{"formula": "trigonal ordered Ga0.5Al0.5N", "sg": "P3m1, #156", "xc": "GW (G0W0 from PBE)", "theoretical electronic band gap [eV]": 4.31}
{"formula": "rhombohedral La2PbSnO6", "sg": "R-3, #148", "case": "-1% biaxial strain in the (0001) plane", "xc": "MACE-MPA-0+D3(BJ) (machine-learned potential)", "energy relative to the unstrained structure [meV/atom]": 2.518, "average in-plane stress (tensile positive) [GPa]": -2.505}
{"formula": "Sr2NbSnO6", "sg": "Fm-3m", "xc": "MACE-MPA-0 (machine-learned potential)", "formation energy from the elements [eV/atom]": -2.59}
{"formula": "orthorhombic Hf2TiO6", "sg": "Immm, #71", "xc": "GGA-PBE", "formation energy from the elements [eV/atom]": -3.20}
{"formula": "orthorhombic YAgSTe", "sg": "Pmm2, #25", "case": "+2% biaxial strain in the (001) plane", "xc": "r²SCAN", "remark": "doubtful", "electron effective mass [m_0]": 0.41}
{"formula": "monoclinic In3Cu5O4", "sg": "Cm, #8", "xc": "MACE-MPA-0 (machine-learned potential)", "volume per atom [Å³ per atom]": 16.4}
{"formula": "orthorhombic ordered In0.5Ga0.5As0.5P0.5", "sg": "Pmm2, #25", "xc": "MACE-MPA-0 (machine-learned potential)", "formation energy from the elements [eV/atom]": -0.29}
{"formula": "A15 V3Si", "sg": "Pm-3n", "case": "at 12 GPa", "xc": "r²SCAN", "unit cell dimension a [Å]": 4.601, "D_calc [g/cm^3]": 6.169, "mean nearest-neighbor separation [Å]": 2.368, "smallest first-neighbour distance of vanadium [Å]": 2.300, "longest V–X distance (X = first-shell neighbor) [Å]": 2.817, "relative volume variation [%]": -5.133, "experimental value": "V3Si (A15, Pm-3n) at ambient pressure: density = 5.7 g/cm³; V3Si (Pm-3n) at ambient pressure: a = 4.723 Å (X-ray diffraction)"}